{"compound": "MoSSe", "space_group": "P-6m2, hexagonal", "method": "r2SCAN+D3(BJ)", "computed band gap [eV]": 0.64, "measured": "MoSSe (P3m1): band gap 1.96 eV (film, 1 layer, 13 K, scanning tunnelling spectroscopy)"}
{"compound": "Mo2STe3", "space_group": "P3m1", "system": "+2% biaxial strain in the (0001) plane", "method": "rev-vdW-DF2", "computed band gap [eV]": 0.00}
{"compound": "MgCd3O4", "space_group": "Amm2, orthorhombic", "method": "HSE06", "computed band gap [eV]": 1.70}
{"compound": "β-quartz silicon(IV) oxide", "system": "under uniaxial strain of +1.5% in the [1-100] direction, other dimensions fixed", "method": "PBE+D3(BJ)", "computed band gap [eV]": 5.61, "measured": "unstrained SiO2 (quartz, P3121): band gap 9.0 eV (approximate)"}
{"compound": "In4Se3S", "space_group": "P-6m2", "method": "r2SCAN+D3(BJ)", "computed band gap [eV]": 0.85}
{"compound": "1T-titanium disulphide", "system": "biaxially strained by +2% in the (0001) plane", "method": "HSE06", "computed band gap [eV]": 0.68, "measured": "unstrained TiS2 (P-3m1): band gap 0.2 eV (approximate, degenerate semiconductor)"}
{"compound": "GaAl3N4", "space_group": "P3m1, trigonal", "system": "under uniaxial strain of +1.6% in the [0001] direction", "method": "HSE06@PBE", "computed band gap [eV]": 4.53, "measured": "Al0.75Ga0.25N (alloy, wurtzite, P63mc): band gap 5.25 eV (film, 300 K, deep-UV photoluminescence)"}
{"compound": "Cr2As", "space_group": "P4/nmm, tetragonal", "system": "biaxially strained by +2% in the (001) plane", "method": "PBEsol", "remark": "doubtful", "computed band gap [eV]": 0.00}
{"compound": "TaNbS4", "system": "sheet", "method": "HSE06", "computed band gap [eV]": 0.00}
{"compound": "TaW7", "space_group": "C2/m, monoclinic", "system": "biaxially strained by -2.25% in the (001) plane", "method": "PBEsol", "computed band gap [eV]": 0.00}
{"compound": "vacancy-ordered double perovskite Rb2PtCl6", "space_group": "Fm-3m", "method": "PBEsol", "computed band gap [eV]": 1.80}
{"compound": "NaCl-type holmium monobismuthide", "method": "PBE", "computed band gap [eV]": 0.00, "measured": "band gap 0 eV (metallic, no gap)"}